First-principles data

Q: What does PBEsol give for Co$_{3}$RuSi$_{8}$ in #12 (remark: doubtful: it includes the strain energy of another functional's geometry)?
A: The energy of formation is -0.49 eV/atom.

Task: estimate the PBE result for ordered Ge$_{0.75}$Si$_{0.25}$O$_{2}$ in #65.
Answer: density 5.565 g/cm³, mean distance to the nearest neighbour 1.847 Å, lattice constant a 6.237 Å, lattice constant b 6.263 Å, lattice constant c 5.713 Å and mean distance from the Ge site to its 6 nearest neighbours 1.909 Å

Task: estimate the LDA result for ordered VSe$_{0.25}$Te$_{1.75}$ in #156.
Answer: net moment 0.18 μB/atom

Q: What does optB88-vdW give for Cd$_{2}$AgCCl in #25 (Pmm2 ordering) (remark: doubtful: it includes the strain energy of another functional's geometry)?
A: The energy relative to the P4mm order is 2.408 meV/atom.

Task: estimate the PBE result for Ru2PtAgAl2 in P4mm (on the lattice of Ru2PtCuAl2).
Answer: mean distance to the nearest neighbour 2.576 Å and mean distance from the Ag site to its 13 nearest neighbours 2.800 Å

Task: estimate the PBEsol result for NbSF$_{2}$ in #123 (-3% isotropic strain within the (001) plane).
Answer: strain normal to the (001) plane 0.364 %

Q: What does PBEsol give for a sheet of P (+1.6% uniaxial strain along a shortest lattice vector)?
A: The electron affinity is 4.20 eV.

Task: estimate the HSE06 result for InBr in Pm-3m.
Answer: theoretical band gap 1.67 eV
Experimentally, InBr (Cmcm) has a band gap of 2.13 eV (single crystal, 2 K, wavelength-modulated absorption).

Task: estimate the PBEsol result for Al$_{6}$P$_{5}$As in #156.
Answer: volume 20.8 Å³/atom

Q: What does MACE-MPA-0 (machine-learned potential) give for ZnAl$_{2}$O$_{4}$ in #160?
A: The volume is 10.1 Å³/atom.
Experiment gives ZnAl2O4 (Fd-3m) a volume of 9.44 Å³/atom (diffraction).

Task: estimate the PBE+U result for GdFe6Ge5Si in Cmcm, #63.
Answer: energy of formation -0.29 eV/atom

Task: estimate the PBE+D3(BJ) result for IrWO$_{4}$ in #187.
Answer: volume 11.9 Å³/atom

Task: estimate the r2SCAN result for NaMnVF6 in P42nm.
Answer: density 3.535 g/cm³, mean distance to the nearest neighbour 1.992 Å, lattice constant a 4.848 Å, lattice constant c 9.708 Å and mean distance from the Na site to its 6 nearest neighbours 2.234 Å

Task: estimate the PET-OMAD-S (machine-learned potential) result for B1 silver chloride (remark: without LO-TO splitting).
Answer: top optical phonon 117 cm-1
In the lab, it shows a highest zone-centre phonon of 119 cm⁻¹ (25 K, far-infrared reflection).

Task: estimate the MACE-MPA-0 (machine-learned potential) result for Zr$_{2}$BiKO$_{6}$ in #12 (remark: without LO-TO splitting).
Answer: top optical phonon 736 cm-1

Q: What does HSE06 give for GeSi$_{2}$O$_{6}$ in #21 (fixed SnSi$_{2}$O$_{6}$ cell)?
A: The theoretical smallest direct gap is 5.460 eV.

Task: estimate the PBE result for V$_{4}$Li$_{2}$O$_{11}$ in #12 (remark: doubtful).
Answer: mean electron mass 1.40 m_e

Task: estimate the revPBE+D3(BJ) result for zinc-blende GeC in F-43m.
Answer: volume 11.8 Å³/atom

Q: What does PBE+U give for CrNa$_{3}$P$_{2}$O$_{8}$ in #15?
A: The net moment is 0.21 μB/atom.
Experiment gives it a saturation moment per atom of 0.2071 μB (powder, in a saturating field, 1.6 K, pulsed-field magnetisation scaled to SQUID data).

Task: estimate the PBEsol result for β-cristobalite-like carbon dioxide.
Answer: volume 7.6 Å³/atom
In the lab, CO2 (Pa-3) shows a volume of 14.82 Å³/atom (150 K, diffraction).

Task: estimate the PBE result for InGaAl2S6 in R3.
Answer: theoretical band gap 1.52 eV

Task: estimate the PBEsol result for a 2D sheet of ordered AlTe$_{0.25}$Se$_{0.5}$S$_{0.25}$ (uniaxial ΔL/L$_{0}$ = +1% along the in-plane direction orthogonal to a shortest lattice vector).
Answer: theoretical band gap 1.44 eV

Task: estimate the PBEsol result for TaNbC2 in R-3m.
Answer: density of states within about 0.2 eV of the Fermi level 0.335 states/eV per atom and mean Fermi velocity 7.514 10⁵ m/s

Task: estimate the r2SCAN result for ordered In$_{0.5}$Ga$_{0.5}$S$_{0.5}$Se$_{0.5}$ in #164 (+1.2% isotropic strain within the (0001) plane).
Answer: theoretical band gap 0.80 eV